DFT results

ordered TiNiSi0.75Ge0.25 (#215) was studied in PBEsol, where its bulk modulus equals 167 GPa.
Within MACE-MPA-0+D3(BJ) (machine-learned potential), CdTl2In2As4Se (#160) is found to have a bulk modulus of 53 GPa.
ZrSnS2Se2 (#6) was studied in PET-OMat-S+D3(BJ) (machine-learned potential), where its bulk modulus equals 37 GPa.
Within PET-MAD-S 1.6 (machine-learned potential), ZrWN2O2 (#7) is found to have a bulk modulus of 185 GPa.
Within MACE-MPA-0+D3(BJ) (machine-learned potential), ordered Hg0.25Mg0.625Zn0.125S0.5Te0.5 (#1) is found to have a bulk modulus of 40 GPa.
Within PET-OMat-S (machine-learned potential), ordered LiZnAs0.25P0.75 (#215) is found to have a bulk modulus of 57 GPa.
ordered AlAs0.5P0.25Sb0.25 (#8) was studied in PBE, where its bulk modulus equals 65 GPa.
ordered CaSe0.25S0.75 (#221) was studied in PBEsol, where its bulk modulus equals 59 GPa.
Within PET-OMAD-S (machine-learned potential), ordered Si0.5Ge0.4Sn0.1 (#160) is found to have a bulk modulus of 71 GPa.
Within PET-OMAD-S (machine-learned potential), chalcopyrite silver gallium telluride is found to have a bulk modulus of 46 GPa. As measured, it has a bulk modulus of 41.21 GPa (powder).
Ba2BiPbO6 (C2/m) was studied in MACE-MPA-0 (machine-learned potential), where its bulk modulus equals 98 GPa.
Within PBEsol, ordered GaP0.4As0.6 (#44) is found to have a bulk modulus of 75 GPa.
Within PBE, CuAu-ordered In0.5Ga0.5P (#115) is found to have a bulk modulus of 67 GPa.
Within MACE-MPA-0 (machine-learned potential), Cd3In (#166) (remark: doubtful: it relaxed to a cell whose proportions differ from the given one's by over 8%) is found to have a bulk modulus of 36 GPa.
ordered Mg2.5Zn0.5Al (#38) was studied in SevenNet-l3i5 (machine-learned potential), where its bulk modulus equals 45 GPa.
Within PET-OMat-S+D3(BJ) (machine-learned potential), Mo2WSe3Te3 (#8) is found to have a bulk modulus of 51 GPa.
LaCu2InO4 (#12) was studied in r²SCAN, where its bulk modulus equals 119 GPa.
Ag (Fm-3m) was studied in PBE, where its bulk modulus equals 91 GPa. In the lab, it shows a bulk modulus of 103.6 GPa.
TaAsP (#12) was studied in PET-OMat-S (machine-learned potential), where its bulk modulus equals 129 GPa.
Pb2ZrTiO6 (P4/mmm) was studied in r²SCAN, where its bulk modulus equals 183 GPa. In experiments on PbZr0.5Ti0.5O3 (alloy), the bulk modulus is 76 GPa (ceramic, sample possibly porous).
Within PET-MAD-S 1.6 (machine-learned potential), Hf3Zr3C5N (#157) is found to have a bulk modulus of 210 GPa.
LaY3O4I4 (I4mm) was studied in SevenNet-l3i5+D3(BJ) (machine-learned potential), where its bulk modulus equals 31 GPa.
ordered Ba0.25Sr0.75 (#225) was studied in revPBE, where its bulk modulus equals 19 GPa.
Within MACE-MPA-0 (machine-learned potential), Li2MnFeV2O8 (C2/m) is found to have a bulk modulus of 90 GPa.